Within PET-OMat-S (machine-learned potential), a neutral Au-on-Sn antisite in AuSn in Cmcm, orthorhombic (under -1.5% of biaxial strain in the (11-20) plane, 32-atom cell, Sn-rich) is found to have a formation enthalpy of 0.7 eV.

The (110) face of L10 MnGa in P4/mmm, tetragonal (11.5 Å film) was studied in PBEsol, where its magnetization M equals 1.4 Bohr magnetons per atom.

Within rev-vdW-DF2, a N-on-O substitution in NbOCl3 in P-421m, tetragonal (12.5% N) is found to have a total spin moment per cell of 0.999 μB and a largest local magnetic moment (spin contribution) of 0.434 μB.

Within PBEsol, TiSi4C5 in R3m is found to have a ΔHf of -0.2 eV per atom.

Within PBE, the (10-10) face of NiAs-type CrSb in P63/mmc, hexagonal (10.4 Å film) is found to have an avg. NN distance rNN of 2.729 angstrom, an extent of the slab's atomic coordinates along the surface normal of 9.291 angstrom and a minimum distance between any two atoms of 2.719 angstrom.

A 2D form of YBi2SbS6 in Cm, monoclinic (1 layer) was studied in vdW-DF-cx (remark: doubtful), where its ionization potential (IP) equals 6.1 eV.

The (11-20) face of ordered Mg0.5Zn0.5Se in R3m, rhombohedral (8.3 Å film) was studied in LDA (remark: doubtful: it includes the strain energy of another functional's geometry), where its γ_surf equals 0.5 J m-2.

Within PET-OMat-S (machine-learned potential), a neutral Al-site vacancy (site 2 of 2) in MnZnAl4Te8 in P1, triclinic (28-atom cell, from the pure elements) is found to have a formation enthalpy of 2.6 eV.

The (11-20) face of Al3P2As in P3m1, trigonal (3.9 Å film) was studied in PBEsol, where its ionization potential (IP) equals 5.9 eV.

Within PBE, the (010) face of ordered Sc0.6Al0.4N in Immm, orthorhombic (4.4 Å film) is found to have an electron affinity of 2.5 eV.

Within PBE, a Pb-on-In substitution (next to 1 In and 3 Se) in a sheet of ordered In0.75Ga0.25Se0.75S0.25 (8.33% Pb) is found to have a geometric thickness (center to center of the outermost atoms) of 5.516 angstrom, an average nearest-neighbor distance at the 4-coordinate dopant site of 2.888 angstrom and a relative change in area per atom of 1.530 %.

Within PBE, the (0001) face of MnFe2 in P-3m1, trigonal (9.7 Å film) (remark: doubtful) is found to have a work function φ of 4.0 eV.

A Cd-on-Cu substitution in CuInS2 in P63/mmc, hexagonal (1 in 8) was studied in MACE-MPA-0+D3(BJ) (machine-learned potential), where its substitution energy E_sub equals 0.1 eV.

Within PBEsol, a C-on-N substitution in Hf3AlN in Cmcm, orthorhombic (1 in 6) is found to have a DOS near EF (about ±0.4 eV) of 0.511 states/eV per atom.

Within PBEsol, a slab model of the (110) surface of AlP (about 10 Å thick, with Sb for the outermost P) is found to have a computed energy gap of 0.0 eV.

The (100) face of SbVTe4 in Pmn21, orthorhombic (3.6 Å film) was studied in PBEsol, where its electron affinity equals 4.4 eV.

A neutral Ge vacancy (site 3 of 3) in Ge3Si in R-3m (32-atom cell, Si-rich) was studied in PBE, where its formation enthalpy equals 2.2 eV.

A 2D form of CdCl2 in R-3m, rhombohedral (1 layer) was studied in LDA, where its ionization potential (IP) equals 8.1 eV.

A neutral Fe-site vacancy (next to 12 Fe) in MnFe3 in P-6m2, hexagonal (36-atom cell) was studied in r2SCAN, where its DOS near EF (about ±0.4 eV) equals 1.213 states/eV per atom.

Hf3VO8 in C2/m, monoclinic was studied in PBEsol, where its volume equals 12 A^3/atom.

A neutral H interstitial in 2H-SiC in P63mc, hexagonal (48-atom cell) was studied in PBE, where its maximum host-atom displacement equals 0.039 angstrom.

Within non-SCC DFTB+LJ (tight binding), w-BN in P63mc is found to have a volume of 7 A^3/atom. In experiments on BN (F-43m), the volume is 5.91 Å³/atom (diffraction).

Within vdW-DF-C09, AlSb in F-43m (remark: doubtful: it includes the strain energy of another functional's geometry) is found to have a ΔHf of -0.1 eV per atom. In the lab, it shows a formation enthalpy of -50.2 kJ/mol (zincblende, 300 K).

A Ta-on-Nb substitution in NbMoN2 in P-6m2, hexagonal (1 in 8) was studied in r2SCAN, where its DOS near EF (about ±0.4 eV) equals 0.400 states/eV per atom.

Within TPSS, a sheet of Bi2Te3 in R-3m (2 layers) is found to have an ionization potential (IP) of 5.0 eV. Measurements on Bi2Te3 (R-3m) find an ionisation energy of 5.3 eV (photoemission threshold).

Within MACE-MPA-0 (machine-learned potential), EuGaAl2As in P3m1, trigonal is found to have a C44 of 12.73 GPa, a νH of 0.371, a polycrystalline longitudinal elastic wave velocity vl of 3.607 km s⁻¹, a polycrystalline transverse sound velocity of 1.634 km s⁻¹ and a Debye temperature (elastic) of 193.2 K.

Within PBE0@PBE, a 2D form of P-AuBr (4 layers) is found to have a computed minimum direct energy gap of 3.236 eV.

Y3LuAl2O9 in P31m, trigonal was studied in r2SCAN, where its directional harmonic mean hole mass ⟨1/mh*⟩⁻¹ equals 1.571 m0.

Within HSEsol, the (0001) face of quartz (SiO2) in P3121, trigonal (9.2 Å film) is found to have an ionization potential (IP) of 9.7 eV. In the lab, SiO2 (amorphous) shows an ionisation energy of 9.4 eV.

Within TPSS, a Cl-on-Se substitution in B3 BeSe (1 in 27) (remark: doubtful: it includes the strain energy of another functional's geometry) is found to have a substitution energy E_sub of 1.9 eV.

Within r2SCAN+rVV10, AlInGaPSb2 in C2221, orthorhombic (remark: doubtful: it includes the strain energy of another functional's geometry) is found to have a ΔHf of -0.3 eV per atom.

Within WC, the (010) face of orthorhombic FeTe2 (18.5 Å film) (remark: doubtful) is found to have a DOS near EF (about ±0.2 eV) of 0.556 states/eV per atom.